monoclinic Pb$_{7}$S$_{5}$SeTe (space group Cm, monoclinic), Cu$_{i}$[0] center, calculated in a cell of 42 atoms | DFT-HSE06 | calculated largest spacing between adjacent energy levels near the Fermi level 0.877 eV | calculated highest occupied to lowest unoccupied eigenvalue gap 0.000 eV
rhombohedral ZnMn$_{3}$O$_{7}$ (space group R$\bar{3}$, rhombohedral), Ag$_{Zn}$ center, substituted fraction x = 1/4 | DFT-r2SCAN (remark: not the ground state) | calculated largest spacing between adjacent energy levels near the Fermi level 1.451 eV | calculated highest occupied to lowest unoccupied eigenvalue gap 0.000 eV
tetragonal rutile SnO$_{2}$ | DD-r2SCANH | calculated largest spacing between adjacent energy levels near the Fermi level 3.860 eV | calculated highest occupied to lowest unoccupied eigenvalue gap 3.860 eV; vs measured: band gap = 3.5 eV (approximate)
rhombohedral ordered Cd$_{0.625}$Zn$_{0.375}$S$_{0.125}$Se$_{0.875}$ (space group R3m, rhombohedral) | HSEsol | calculated largest spacing between adjacent energy levels near the Fermi level 1.441 eV | calculated highest occupied to lowest unoccupied eigenvalue gap 1.441 eV
rhombohedral Rb$_{2}$ScAgF$_{6}$ (space group R$\bar{3}$, rhombohedral), Mn$_{Sc}$ center, substituted fraction x = 1/4 | r2SCANh (remark: doubtful) | calculated largest spacing between adjacent energy levels near the Fermi level 1.916 eV
Al4 Ga1 In1 Sb6 (space group No. 1) | DFT-r2SCAN | calculated largest spacing between adjacent energy levels near the Fermi level 0.891 eV | calculated highest occupied to lowest unoccupied eigenvalue gap 0.891 eV
Pb2CdSe2Te (space group P-3m1), neutral Te-on-Pb antisite, 24-atom cell | DFT-PBEsol | calculated largest spacing between adjacent energy levels near the Fermi level 0.234 eV | calculated highest occupied to lowest unoccupied eigenvalue gap 0.234 eV
tetragonal YVO$_{4}$ (space group I4$_{1}$/amd, tetragonal), Ge$_{O}$ center, substituted fraction x = 1/24 | DSH | calculated largest spacing between adjacent energy levels near the Fermi level 3.007 eV | calculated highest occupied to lowest unoccupied eigenvalue gap 3.007 eV | net spin magnetisation per cell 2 Bohr magnetons | largest local spin magnetic moment μ$_{spin}$ 0.828 Bohr magnetons; vs measured: undoped YVO4 (zircon, I41/amd): band gap = 3.8 eV (single crystal, optical absorption and reflectance)
NbS2H, sheet | DFT-HSE06 | calculated largest spacing between adjacent energy levels near the Fermi level 3.216 eV | calculated highest occupied to lowest unoccupied eigenvalue gap 3.216 eV
orthorhombic K$_{4}$Re$_{2}$OCl$_{10}$ (space group Fmmm, orthorhombic), Al$_{Re}$ center, substituted fraction x = 1/4 | DFT-HSE06 (remark: not the ground state; doubtful) | calculated largest spacing between adjacent energy levels near the Fermi level 1.314 eV | calculated highest occupied to lowest unoccupied eigenvalue gap 1.314 eV
benitoite-type BaSi$_{4}$O$_{9}$ | BLYP | calculated largest spacing between adjacent energy levels near the Fermi level 4.610 eV | calculated highest occupied to lowest unoccupied eigenvalue gap 4.610 eV
Ba6Mn6Zn6Se17S (space group Cm) | DFT-HSE06 (remark: not the ground state) | calculated largest spacing between adjacent energy levels near the Fermi level 2.109 eV | calculated highest occupied to lowest unoccupied eigenvalue gap 2.109 eV | largest local spin magnetic moment μ$_{spin}$ 4.671 Bohr magnetons
monoclinic Ba$_{2}$MgBi$_{2}$ (space group C2/c, monoclinic) | DFT (LDA) | calculated largest spacing between adjacent energy levels near the Fermi level 0.671 eV | calculated highest occupied to lowest unoccupied eigenvalue gap 0.671 eV
triclinic MgPb$_{3}$Sn$_{2}$Te$_{6}$ (space group P$\bar{1}$, triclinic) | optB86b-vdW | calculated largest spacing between adjacent energy levels near the Fermi level 0.602 eV | calculated highest occupied to lowest unoccupied eigenvalue gap 0.602 eV
GaAl3N4 (space group P-4m2) | DD-r2SCANH | calculated largest spacing between adjacent energy levels near the Fermi level 5.358 eV | calculated highest occupied to lowest unoccupied eigenvalue gap 5.358 eV; vs measured: Al0.75Ga0.25N (alloy, wurtzite, P63mc): band gap = 5.25 eV (film, 300 K, deep-UV photoluminescence)
rhombohedral Be$_{2}$Zn$_{5}$S$_{4}$Se$_{3}$ (space group R3m, rhombohedral) | HISS | calculated largest spacing between adjacent energy levels near the Fermi level 3.615 eV | calculated highest occupied to lowest unoccupied eigenvalue gap 3.615 eV
monoclinic LaVO$_{4}$ (space group P2$_{1}$/c, monoclinic), W$_{V}$ center, substituted fraction x = 1/4 | DFT-PBEsol | calculated largest spacing between adjacent energy levels near the Fermi level 3.160 eV | calculated highest occupied to lowest unoccupied eigenvalue gap 0.120 eV; vs measured: LaVO4 (P21/c): optical gap = 3.4 eV (roughly, from a Tauc plot that assumes an indirect gap, at room temperature, by diffuse reflectance, on a polycrystal)
chalcopyrite AgAlSe$_{2}$ (space group I$\bar{4}$2d, tetragonal), P$_{Al}$ center, substituted fraction x = 1/8 | DD-r2SCANH | calculated largest spacing between adjacent energy levels near the Fermi level 1.818 eV | calculated highest occupied to lowest unoccupied eigenvalue gap 1.818 eV; vs measured: undoped AgAlSe2 (chalcopyrite, I-42d): band gap = 2.55 eV
orthorhombic AgCNS (space group Pnnm), Fe substituting for Ag, 1 in 8 | DFT-PBEsol | calculated largest spacing between adjacent energy levels near the Fermi level 0.679 eV | calculated highest occupied to lowest unoccupied eigenvalue gap 0.679 eV; vs measured: AgCNS (C2/c): band gap = 3.4 eV (powder, nanostructure, diffuse reflectance)
wurtzite-stannite Cu$_{2}$HgGeS$_{4}$, Se$_{S}$ center (site 2 of 3), substituted fraction x = 1/16 | DFT-r2SCAN | calculated largest spacing between adjacent energy levels near the Fermi level 0.322 eV | calculated highest occupied to lowest unoccupied eigenvalue gap 0.322 eV; vs measured: undoped Cu2HgGeS4 (high-temperature orthorhombic, Pmn21): band gap = 1.6 eV
Ga2Al3N2P3 (space group P1) | DFT-HSE06 | calculated largest spacing between adjacent energy levels near the Fermi level 0.759 eV | calculated highest occupied to lowest unoccupied eigenvalue gap 0.759 eV
stannite-type Cu$_{2}$ZnSnS$_{4}$, As$_{Cu}$ center, substituted fraction x = 1/10 | DFT-HSE06 | calculated largest spacing between adjacent energy levels near the Fermi level 1.017 eV | calculated highest occupied to lowest unoccupied eigenvalue gap 1.017 eV
K2H2VOF5 (space group C2/c) | DFT-HSE06 | calculated largest spacing between adjacent energy levels near the Fermi level 3.590 eV | calculated highest occupied to lowest unoccupied eigenvalue gap 3.590 eV | largest local spin magnetic moment μ$_{spin}$ 1.634 Bohr magnetons
SiGe (space group R3), Co substituting for Si (site 3 of 4), 1 in 24 | DFT-HSE06 | calculated largest spacing between adjacent energy levels near the Fermi level 0.205 eV | calculated highest occupied to lowest unoccupied eigenvalue gap 0.063 eV | net spin magnetisation per cell 1 Bohr magnetons | largest local spin magnetic moment μ$_{spin}$ 1.780 Bohr magnetons; vs measured: Si0.5Ge0.5 (alloy, amorphous): optical gap = 1.43 eV (film, hydrogenated a-Si,Ge:H, about 50 at.% Ge, magnetron sputtered, Tauc plot)
monoclinic ordered YSc$_{1.5}$Al$_{0.5}$N$_{3}$ (space group Pm, monoclinic), P$_{N}$ center (site 1 of 6), substituted fraction x = 1/12 | HISS | calculated largest spacing between adjacent energy levels near the Fermi level 1.554 eV | calculated highest occupied to lowest unoccupied eigenvalue gap 1.554 eV
SrHN (space group Cmcm), O substituting for N, 1 in 16 | DFT-HSE06 | calculated largest spacing between adjacent energy levels near the Fermi level 2.066 eV | calculated highest occupied to lowest unoccupied eigenvalue gap 0.000 eV
monoclinic ordered In$_{0.2}$Ga$_{0.4}$Al$_{0.4}$Sb (space group Cm, monoclinic), Mg$_{Ga}$ center (site 1 of 2), substituted fraction x = 1/6 | DFT (LDA) | calculated largest spacing between adjacent energy levels near the Fermi level 0.377 eV | calculated highest occupied to lowest unoccupied eigenvalue gap 0.000 eV
palmierite-type Sr$_{3}$V$_{2}$O$_{8}$, Ga$_{V}$ center, substituted fraction x = 1/4 | DSH | calculated largest spacing between adjacent energy levels near the Fermi level 2.852 eV | calculated highest occupied to lowest unoccupied eigenvalue gap 0.000 eV | net spin magnetisation per cell 2 Bohr magnetons | largest local spin magnetic moment μ$_{spin}$ 0.549 Bohr magnetons; vs measured: undoped Sr3V2O8 (R-3m): band gap = 3.45 eV (powder, 295 K, UV-visible diffuse reflectance)
trigonal Rb$_{2}$MgFeH$_{6}$ (space group P$\bar{3}$m1, trigonal) | DFT-r2SCAN | calculated largest spacing between adjacent energy levels near the Fermi level 1.977 eV | calculated highest occupied to lowest unoccupied eigenvalue gap 1.977 eV
orthorhombic CdSnGe$_{2}$O$_{7}$ (space group Imma, orthorhombic) | MS0 | calculated largest spacing between adjacent energy levels near the Fermi level 1.365 eV | calculated highest occupied to lowest unoccupied eigenvalue gap 1.365 eV
rhombohedral InSbO$_{3}$ (space group R3m, rhombohedral), Pb$_{Sb}$ center, substituted fraction x = 1/7 | MS0 | calculated largest spacing between adjacent energy levels near the Fermi level 2.593 eV | calculated highest occupied to lowest unoccupied eigenvalue gap 0.484 eV
monoclinic CdHg$_{3}$Zn$_{2}$Te$_{6}$ (space group Pm, monoclinic), V$_{Zn}$[0] center (site 1 of 2), calculated in a cell of 24 atoms | vdW-DF-cx | calculated largest spacing between adjacent energy levels near the Fermi level 0.316 eV | calculated highest occupied to lowest unoccupied eigenvalue gap 0.000 eV